Simulation summary

We ran SevenNet-l3i5 (machine-learned potential) on BaCu3Ru4O12 (Im-3, #204) (remark: without LO-TO splitting) and found that its highest optical phonon frequency at Γ is 509 cm-1. We ran MACE-MPA-0 (machine-learned potential) on copper aluminum oxide (P4mm, #99) (remark: without LO-TO splitting) and found that its highest optical phonon frequency at Γ is 719 cm-1. Experimentally, CuAlO2 (rhombohedral delafossite, R-3m) has a highest zone-centre phonon of 767.2 cm⁻¹ (Raman spectroscopy).